Computed values

Within vdW-DF-cx, magnesiochromite (magnesium chromite) is found to have a spin moment of Cr of 2.33 μB. Experimentally, it has an ordered moment of 2.63 μB (for Cr, 4.2 K). rock-salt chromium nitride (#225) was studied in optB88-vdW, where its spin moment of Cr equals 2.06 μB. Experimentally, CrN (Fm-3m) has an ordered moment of 2.4 μB (for Cr, in the orthorhombic phase below the Néel point, by neutron diffraction). Within vdW-DF-cx, chromium(III) sulfate (#148) is found to have a spin moment of Cr of 2.37 μB.